{"compound": "In2MnF4", "space_group": "I4/mmm", "method": "PBEsol", "calculated energy band gap [eV]": 0.30}
{"compound": "H2FeO2", "system": "two-dimensional (2D) nanosheet, -1% in-plane biaxial strain", "method": "HSE06", "calculated energy band gap [eV]": 1.39}
{"compound": "WS2", "space_group": "Pa-3", "system": "at a pressure of 3 GPa", "experiment": "WS2 (phase not stated): band gap = 1.35 eV (indirect, n-type)", "method": "r2SCAN+rVV10", "calculated energy band gap [eV]": 0.00}
{"compound": "Nb2CrSi6", "space_group": "C222", "method": "PBE", "compression modulus [GPa]": 180}
{"compound": "SrAl2HfO6", "space_group": "R32", "system": "at a pressure of 4.5 GPa", "method": "PBEsol", "volumetric change [%]": -2.282}
{"compound": "HfVSe4", "space_group": "P21/c", "method": "PBEsol+U", "calculated energy band gap [eV]": 0.00}
{"compound": "LaLuAl2O6", "space_group": "I-42m", "method": "PBE", "average volume per atom [Å³/atom]": 10.7}
{"compound": "Ta2WSi3", "space_group": "Cmcm", "method": "r2SCAN+D3(BJ)", "remark": "doubtful: it includes the strain energy of another functional's geometry", "heat of formation [eV per atom]": 0.18}
{"compound": "Hf5SiN8", "space_group": "R-3m", "method": "PET-OMat-S (machine-learned potential)", "heat of formation [eV per atom]": -1.45}
{"compound": "CdHgZnTe3", "space_group": "P3m1", "method": "PBEsol", "elastic tensor component C44 [GPa]": 14.30, "Poisson's ratio from the Hill-averaged bulk and shear moduli": 0.337, "longitudinal wave velocity of the polycrystalline aggregate [km/s]": 3.146, "transverse acoustic velocity vT in polycrystalline form [km/s]": 1.561, "Debye temperature from elastic constants [K]": 164.1}
{"compound": "TiSi5N8", "space_group": "R-3m", "method": "r²SCAN", "electron effective mass [m₀]": 0.71}
{"compound": "ScInO3", "space_group": "R3c", "method": "PET-OMAD-S+D3(BJ) (machine-learned potential)", "average volume per atom [Å³/atom]": 12.0}
{"compound": "Na2Li2Ta3NbO12", "space_group": "R3", "method": "HSE06@PBE", "calculated minimum direct band gap [eV]": 5.155}
{"compound": "cubic SrZrO3", "experiment": "SrZrO3 (Pnma): bulk modulus = 157 GPa (powder, quoted from McKnight et al. and Knight and Bull)", "method": "MACE-MPA-0 (machine-learned potential)", "compression modulus [GPa]": 157}
{"compound": "GaAlO3", "space_group": "P21", "system": "ε_[100] = -0.75%, uniaxial", "method": "PET-MAD-S 1.6 (machine-learned potential)", "energy difference ΔE with respect to the unstrained lattice [meV per atom]": 0.230, "applied uniaxial stress (σ > 0 for tension) [GPa]": -0.708}
{"compound": "ordered Pt2Ge1.5Si1.5", "space_group": "P-6m2", "method": "PET-MAD-S 1.6 (machine-learned potential)", "elastic tensor component C11 [GPa]": 173.1, "elastic tensor component C12 [GPa]": 123.4, "elastic tensor component C13 [GPa]": 103.4, "elastic tensor component C33 [GPa]": 250.2, "elastic tensor component C44 [GPa]": -7.35}
{"compound": "Nb2GaCo3", "space_group": "P63/mmc", "method": "PBEsol", "mass per unit volume [g cm⁻³]": 9.286, "average nearest-neighbour interatomic distance [Å]": 2.471, "length of lattice vector a [Å]": 4.853, "unit cell dimension c [Å]": 7.580, "average of the 6 shortest interatomic distances from the Ga site [Å]": 2.388}
{"compound": "Cs3YBr6", "space_group": "Fm-3m", "method": "PET-OMAD-S+D3(BJ) (machine-learned potential)", "average volume per atom [Å³/atom]": 42.8}
{"compound": "Pb3Ti2SnO9", "space_group": "P4mm", "method": "PBEsol", "average volume per atom [Å³/atom]": 12.9}
{"compound": "Re3Ir", "space_group": "I4/mmm", "system": "under biaxial strain of -2% in the (001) plane", "method": "PBEsol", "calculated energy band gap [eV]": 0.00}
{"compound": "GdPtBi", "space_group": "P42/mmc", "method": "SevenNet-0 (machine-learned potential)", "elastic tensor component C44 [GPa]": 17.04, "Poisson's ratio from the Hill-averaged bulk and shear moduli": 0.394, "longitudinal wave velocity of the polycrystalline aggregate [km/s]": 3.199, "transverse acoustic velocity vT in polycrystalline form [km/s]": 1.339, "Debye temperature from elastic constants [K]": 150.8}
{"compound": "VReS4", "system": "two-dimensional (2D) nanosheet, -1% in-plane biaxial strain", "method": "r²SCAN", "CBM depth below vacuum [eV]": 4.45}
{"compound": "rock-salt InAs", "space_group": "Fm-3m", "experiment": "InAs (F-43m): longitudinal speed of sound = 4.35 km/s, transverse speed of sound = 2.35 km/s, Debye temperature = 249 K (bulk value)", "method": "PET-MAD-S 1.6 (machine-learned potential)", "longitudinal wave velocity of the polycrystalline aggregate [km/s]": 3.848, "transverse acoustic velocity vT in polycrystalline form [km/s]": 2.098, "Debye temperature from elastic constants [K]": 245.1}
{"compound": "HfZr2TiO8", "space_group": "C222", "system": "+1.6% uniaxial strain along [001]", "method": "PET-OMat-S (machine-learned potential)", "average volume per atom [Å³/atom]": 13.8}
{"compound": "Co3Pd2Ni3", "space_group": "Pm", "system": "-1% biaxial strain in the (001) plane", "method": "PBE", "net magnetic moment μ [μB/atom]": 1.02}
{"compound": "BiNbC2", "space_group": "P63mc", "method": "PBE+D3(BJ)", "heat of formation [eV per atom]": 0.77}
{"compound": "ordered W0.75Mo0.25", "space_group": "P2/m", "system": "under biaxial strain of -2.4% in the (100) plane", "method": "rev-vdW-DF2", "N(E) within ~0.2 eV of EF [states/eV per atom]": 0.495, "average vF [10⁵ m/s]": 7.443}
{"compound": "In4S3Te3", "space_group": "C2/m", "system": "at 3 GPa", "method": "r2SCAN+D3(BJ)", "N(E) within ~0.2 eV of EF [states/eV per atom]": 0.135}
{"compound": "Cu2CoSnSe4", "space_group": "Fmm2", "method": "LDA", "N(E) within ~0.4 eV of EF [states/eV per atom]": 0.548, "largest atomic spin magnetic moment [Bohr magnetons]": 1.721}
{"compound": "PbAs2Sb2O9", "space_group": "I4/mmm", "method": "PBE", "remark": "doubtful", "N(E) within ~0.4 eV of EF [states/eV per atom]": 0.098}
{"compound": "In3GaAl2N6", "space_group": "Cm", "system": "under biaxial strain of +1.2% in the (001) plane", "method": "rev-vdW-DF2", "hole effective mass (harmonic mean over directions) [m₀]": 0.367}
{"compound": "Y4MgZnSe8", "space_group": "F-43m", "system": "at 2 GPa", "method": "PBE0@PBE", "calculated energy band gap [eV]": 2.23}